Experiment gives Ag2HgI4 (I-4) a band gap of 2.45 eV (nanostructure, diffuse reflectance). optB88-vdW predicts that Cd substituting for Hg in Ag2HgI4 (P-42m) (25% Cd) has a theoretical largest spacing between adjacent energy levels near the Fermi level of 1.205 eV and a theoretical HOMO-LUMO gap of 1.205 eV.
PBEsol predicts that a MgTi5(11-20) slab (P-6m2, hexagonal) (thickness t = 7.3 Å) has an E_surf of 1.8 J/m².
PBEsol gives a neutral Al vacancy in Mo5CuAl2 (P-4m2) (32-atom cell) a density of states within about 0.4 eV of the Fermi energy of 0.674 states/eV per atom.
WC predicts that a (10-11) film of Ta7Cr6 (about 8 Å thick, with Co for the outermost Cr) has a work function φ of 3.8 eV.